Simulation summary

1. CaMg5Zn2 (Immm): PET-OMat-S (machine-learned potential) (remark: doubtful: it relaxed to a cell whose proportions differ from the given one's by over 8%) volume 23.0 A^3/atom
2. HfZrVTe6 (R3): rVV10 volume 29.8 A^3/atom
3. Y2SbO2 (Fmmm): r2SCAN meta-GGA volume 19.6 A^3/atom
4. CuO (I4/m): SevenNet-l3i5 (machine-learned potential) volume 12.1 A^3/atom [experiment: CuO (C2/c): volume = 10.13 Å³/atom (diffraction)]
5. LaYGe3 (Cmcm): PET-MAD-S 1.6 (machine-learned potential) volume 23.4 A^3/atom
6. TaVRuAl (F-43m): r2SCAN meta-GGA volume 15.0 A^3/atom
7. ZnPbSe2 (P4/mmm): MACE-MPA-0 (machine-learned potential) volume 25.0 A^3/atom
8. CsTl2NbTe3Se (Cm): PET-OMat-S (machine-learned potential) volume 40.3 A^3/atom
9. Ca2AlGaAs2O2 (Cm): HSE06 hybrid DFT volume 18.8 A^3/atom
10. BaGa2Si2 (Cmcm): r2SCAN meta-GGA volume 22.9 A^3/atom
11. ZrTiMnRu (F-43m): r2SCAN meta-GGA (remark: doubtful) volume 15.7 A^3/atom
12. Mo3CP (Cmcm): HSE06 hybrid DFT volume 12.5 A^3/atom
13. SrAu2AlSn (P4/nmm): MACE-MPA-0 (machine-learned potential) volume 23.8 A^3/atom
14. H6InGaN2F6 (Cm): r2SCAN meta-GGA volume 9.9 A^3/atom
15. Mg6SiGe3 (Amm2): r2SCAN meta-GGA volume 19.6 A^3/atom
16. YSeS (P1): SevenNet-0+D3(BJ) (machine-learned potential) volume 24.3 A^3/atom
17. CdZn2S2Se (P6_3mc): DFT (PBEsol) volume 22.0 A^3/atom
18. Cu3AgN4C4O4 (P-1): rev-vdW-DF2 (remark: doubtful) volume 14.4 A^3/atom
19. Mg5Zn3O8 (Pm): DFT (PBEsol) volume 11.9 A^3/atom
20. Ta3VPt8Ni4 (I222): MACE-MPA-0 (machine-learned potential) volume 14.7 A^3/atom
21. Nb4WMo5 (P4/mmm): r2SCAN meta-GGA volume 16.5 A^3/atom
22. Ta5Nb3O12 (P1): DFT (PBEsol) volume 13.5 A^3/atom
23. SrReSi (P4/nmm): r²SCAN+rVV10 volume 23.8 A^3/atom
24. Cd6SSe5 (Cmmm): r2SCAN meta-GGA volume 22.5 A^3/atom
25. Mn2Fe4Ni (R-3m): r2SCAN meta-GGA volume 10.1 A^3/atom
26. MnCo2Bi3S6 (C2/m): PET-OMat-S (machine-learned potential) volume 20.5 A^3/atom
27. AcHO2 (P21/m): MACE-MPA-0 (machine-learned potential) volume 15.2 A^3/atom
28. Ag5Ga4 (I4/mmm): r2SCAN meta-GGA volume 17.3 A^3/atom
29. Ba3LaO4 (C2/m): SevenNet-0 (machine-learned potential) volume 20.9 A^3/atom
30. SrIrSi (P2_13): r2SCAN meta-GGA volume 22.7 A^3/atom
31. RbScS2 (R-3m): DFT-LDA volume 22.6 A^3/atom [experiment: volume = 23.98 Å³/atom (293 K, diffraction)]
32. Al6NP3As2 (Pm): DFT (PBEsol) volume 19.2 A^3/atom